DFT results

B₄LiMo (P6/mmm, no. 191)
functional: r2SCAN meta-GGA
modulus of elasticity in shear: 132 GPa
Young's modulus (Y): 311 GPa

Hg₂ITe (C2/c, no. 15)
functional: r²SCAN+rVV10
net spin moment: 0.00 μ_B/atom

Be₅Fe (P-3m1, no. 164)
functional: r2SCAN meta-GGA
calculated Eg: 0.00 eV

HIO₄Zn (Cc, no. 9)
functional: r²SCAN+D4
ΔHf: -0.85 eV atom⁻¹

IrK₄O₄ (C2/m, no. 12)
functional: r2SCAN meta-GGA
cell volume per atom: 18.9 Å^3/atom

GaMoO₆Sr₂ (R-3, no. 148)
functional: r2SCAN meta-GGA
ΔHf: -2.64 eV atom⁻¹

zinc-blende copper(I) chloride
functional: r2SCAN meta-GGA
net spin moment: 0.00 μ_B/atom

Cu₃K₃P₂ (R-3m, no. 166)
functional: r2SCAN meta-GGA
cell volume per atom: 23.1 Å^3/atom
expt.: volume 23.53 Å³/atom (diffraction)

LiMnP (Fddd, no. 70)
functional: r²SCAN+rVV10
minimum directional electron effective mass: 0.77 m_0
electron effective mass in the heaviest direction: 1.47 m_0
m*_DOS,e: 0.96 m_0
interband spacing to the next-higher band at the electron band edge: 0.81 eV
minimum energy separation to the next conduction band for states near the CBM: 0.67 eV
energy of the lowest opposite-spin conduction state above the conduction band minimum: 0.00 eV

Ba₂FeO₆W double perovskite (Fm-3m, no. 225), double counting: following, kelvin: 600
functional: PBEsol+DMFT at 600 K
share of the density of states projected onto magnetic ions at the poorer gap edge in dynamical mean-field theory (0 if there is no gap or a wide band sets it): 7 %

PbF₂ (lead fluoride) (P4/nmm, no. 129)
functional: r²SCANh
calculated Eg: 5.21 eV
expt.: PbF2 (CaF2 type, Fm-3m): band gap 5.0 eV (approximate)

HgMn₃Te₄ (I-42m, no. 121)
functional: r²SCAN+rVV10
max. atomic moment: 4.34 μ_B
net magnetization: 0.00 T
ferromagnetic stabilization energy relative to the lowest competing magnetic order: -84 meV per magnetic atom